DFT results

crystal & symmetry & case & theory & result & measured \\
\hline
WMoN & I4$_{1}$md & +1% [110] uniaxial strain & PBEsol & DOS near E$_{F}$ (about ±0.2 eV) 0.616 states/eV per atom; strain energy 1.434 meV atom⁻¹; uniaxial normal stress (compression negative) 4.069 GPa & - \\
In$_{2}$BPSb$_{2}$ & P3m1 & - & r2SCAN & DOS near E$_{F}$ (about ±0.2 eV) 0.108 states/eV per atom & - \\
YCl3 & - & sheet & WC & ionization potential 8.34 eV & - \\
ordered PtNiGe$_{0.75}$Si$_{1.25}$ & Pm & +1.2% [010] uniaxial strain & PBEsol & lattice parameter along the a axis 5.388 Å; b-axis length 3.542 Å; lattice parameter c 11.67 Å; crystal density 10.24 g/cc; mean nearest-neighbor separation 2.358 Å; smallest first-neighbour distance of nickel 2.297 Å & - \\
L12 Fe$_{3}$Ga & - & -1.5% [001] uniaxial strain & PBEsol & atomic volume 11.7 Å³/atom & unstrained Fe3Ga (Pm-3m): volume = 12.67 Å³/atom (diffraction) \\
gray antimony (Sb) & - & +2.25% biaxial strain parallel to (0001) & LDA & computed bandgap 0.00 eV & unstrained Sb (amorphous): band gap = 0.1 eV \\
Al$_{7}$N$_{2}$P$_{3}$As$_{2}$ & Imm2 & - & GFN1-xTB (tight binding) & atomic volume 18.5 Å³/atom & - \\
ordered Ge$_{0.25}$Si$_{0.75}$O$_{2}$ & C2 & -1.2% biaxial strain parallel to (001) & r2SCAN & average electron effective mass 0.57 m₀ & - \\
CuBiTe$_{2}$ & R$\bar{3}$m & pressure: 1.5 GPa & r2SCAN & (V − V$_{0}$)/V$_{0}$ -2.451 % & - \\
LaYTi2O6 & P4/mmm & at 9 GPa & PBEsol & lattice parameter along the a axis 5.410 Å; lattice parameter c 3.814 Å; crystal density 6.239 g/cc; mean nearest-neighbor separation 2.066 Å; smallest first-neighbour distance of oxygen 1.907 Å; longest O–neighbour distance in the first coordination sphere 1.913 Å & - \\
ordered Ta$_{0.5}$Nb$_{1.5}$AsBi & Cm & - & PET-OMAD-S (machine-learned potential) & atomic volume 19.8 Å³/atom & - \\
Ti$_{2}$NbCo$_{2}$Al$_{3}$ & Pmm2 & uniaxial strain ∥ [100]: -3.6%, transverse dimensions constant & PET-OMat-S (machine-learned potential) & strain energy 11.68 meV atom⁻¹; uniaxial normal stress (compression negative) -7.218 GPa & - \\
GdPd$_{3}$ & Pm$\bar{3}$m & +0.8% biaxial strain parallel to (110) & MACE-MPA-0 (machine-learned potential) & atomic volume 18.3 Å³/atom & unstrained GdPd3 (Pm-3m): volume = 16.98 Å³/atom (diffraction) \\
Ta2NbN3 & P-6 & -1% biaxial strain in the (10-10) plane & PBE & atomic volume 11.4 Å³/atom & - \\
PdInSn$_{2}$ & P$\bar{3}$m1 & - & WC & atomic volume 24.1 Å³/atom & - \\
cubic K$_{3}$Bi & Fm$\bar{3}$m & - & GW (G0W0 from PBEsol) & computed bandgap 0.76 eV & - \\